Pb5Se4Te in C2/m, -0.75% uniaxial strain along [001] by r2SCAN -> mean atomic volume 30.4 Å³/atom
scandium aluminum nitride ScAlN2 in No. 115, P = 1.5 GPa by LDA -> mean atomic volume 11.9 Å³/atom
Ga2Al2SbAs3 in No. 25, biaxially strained by +1.5% in the (001) plane by r²SCAN-L -> mean atomic volume 24.8 Å³/atom
silicon monophosphide in No. 12, +1.5% [010] uniaxial strain by r²SCAN+D4 -> mean atomic volume 20.8 Å³/atom [experiment: unstrained SiP (Cmc21): volume 20.64 Å³/atom (293 K, diffraction)]